At the PBE+U level, Y₃PbVO₈ (Cmcm) shows a volume of 14.6 Å³ per atom.
At the AM05 level, PdCuAl₂ (P-3m1) shows a density of states within about 0.2 eV of the Fermi level of 0.448 states/eV per atom and a mean Fermi velocity of 8.215 10⁵ m/s.
According to DFT (PBEsol), Mg2C (Fm-3m) has a lowest optical phonon at the zone centre (negative if imaginary) of 375.0 cm⁻¹.
According to DFT (PBEsol), an ultrathin sheet of NbS₂ has a density of states within about 0.2 eV of the Fermi level of 0.840 states/eV per atom.
According to PBE+U, Rb₂Ni₃TiF₁₂ (R-3m) has a largest spin moment on one atom of 1.840 μB.
According to DFT (PBEsol), beta-tridymite SiO₂ (+2.4% biaxial strain in the (0001) plane) has a strain normal to the (0001) plane of -1.692 %.
At the DFT-LDA level, Cs5SeCl3 (P-62m) shows a density of 2.925 g/cm³, a mean distance to the nearest neighbour of 3.275 Å, a lattice constant a of 10.83 Å, a lattice constant c of 4.751 Å and a mean distance from the Cs site to its first shell of neighbours of 3.328 Å.
According to DFT-LDA, Tl2TiF6 (P-3m1) has a volume of 14.8 Å³ per atom.
According to DFT (PBEsol), Fe₃TeO₆ (R3) has a density of 5.989 g/cm³, a mean distance to the nearest neighbour of 1.982 Å, a lattice constant a of 5.220 Å, a lattice constant c of 13.79 Å and a mean distance from the Fe site to its 6 nearest neighbours of 2.054 Å.
At the DFT (PBEsol) level, VCo₂Si (Fm-3m) shows a density of states within about 0.2 eV of the Fermi level of 1.017 states/eV per atom, a mean Fermi velocity of 1.911 10⁵ m/s, a spin polarisation near the Fermi level of 22.72 % and a largest spin moment on one atom of 0.967 μB.
According to DFT-LDA, an ultrathin sheet of HfNbS₄ has a work function of 5.60 eV.
At the rSCAN level, 3C-Ag shows a density of states within about 0.2 eV of the Fermi level of 0.258 states/eV per atom and a mean Fermi velocity of 14.71 10⁵ m/s.
According to DFT (PBEsol), BN (F-43m) (at 4.5 GPa) has a volume of 5.8 Å³ per atom. As measured, BN (F-43m) at ambient pressure has a volume of 5.91 Å³/atom (diffraction).
At the DFT (PBE) level, HfGeSiO₆ (P2) shows a calculated band gap of 4.36 eV.
At the PET-OMAD-S (machine-learned potential) level, CdGeAs₂ (Aem2) shows an energy of formation of -0.03 eV per atom. In the lab, CdGeAs2 (I-42d) shows a formation enthalpy of -64.8 kJ/mol, or -0.168 eV/atom.
According to PET-OMAD-S (machine-learned potential), In₂AsSb (R-3m) (+1% biaxial strain in the (10-10) plane) has an energy relative to the unstrained cell of 0.936 meV/atom and a mean in-plane stress, positive in tension of 0.619 GPa.